First-principles data

## rhombohedral UPt (space group R-3m)
DFT-LDA results
atomic volume: 18 Å³/atom
measured: UPt (Cmcm): volume 21.93 Å³/atom (diffraction)

## tetragonal AgInSe2
r2SCAN meta-GGA results
atomic volume: 28 Å³/atom
measured: volume 27.00 Å³/atom (diffraction)

## monoclinic Mg2ZnNiO4 (space group Pm)
r2SCAN meta-GGA results
atomic volume: 12 Å³/atom

## orthorhombic LaCrS3 (space group Pnma)
PET-OMat-S (machine-learned potential) results
atomic volume: 20 Å³/atom

## trigonal Ba3Sr2In4 (space group P-3m1)
r²SCAN+D3(BJ)-ATM results
atomic volume: 37 Å³/atom

## orthorhombic CdZn2STeSe (space group I2_12_12_1)
HSE06 hybrid DFT results
atomic volume: 23 Å³/atom

## chalcopyrite BeSiAs2 (space group I-42d)
r2SCAN meta-GGA results
atomic volume: 19 Å³/atom

## cubic K3NaH4 (space group Pm-3m)
CHGNet 0.3.0 (machine-learned potential) results
atomic volume: 21 Å³/atom

## orthorhombic Ag2O3 (space group Fdd2)
DFT (PBEsol) results
atomic volume: 12 Å³/atom
measured: volume 12.36 Å³/atom (diffraction)

## CsZnAgS2 (space group Cmme)
r²SCAN-L results
atomic volume: 27 Å³/atom

## hexagonal Ti4AlC2S (space group P-6m2)
r2SCAN meta-GGA results
atomic volume: 13 Å³/atom

## tetragonal YSc2N3 (space group P4/nmm)
DFT (PBEsol) results
atomic volume: 12 Å³/atom